Task: estimate the DFT-LDA result for CsCl-type IrGa [Pm-3m].
Answer: ΔHf -0.41 eV atom⁻¹
In the lab, IrGa (Pm-3m) shows a formation enthalpy of -86.6 kJ/mol (give or take 0.019, by direct synthesis calorimetry).

Q: What does DFT (PBEsol) give for LuInO3 [R-3c]?
A: The ΔHf is -2.47 eV atom⁻¹.

Q: What does DFT-LDA give for tetragonal ordered Sc0.5Al0.5N [P4/mmm]?
A: The ΔHf is -1.79 eV atom⁻¹.

Task: estimate the DFT (PBEsol) result for cubic LaGa6 [Pm-3m].
Answer: ΔHf 0.28 eV atom⁻¹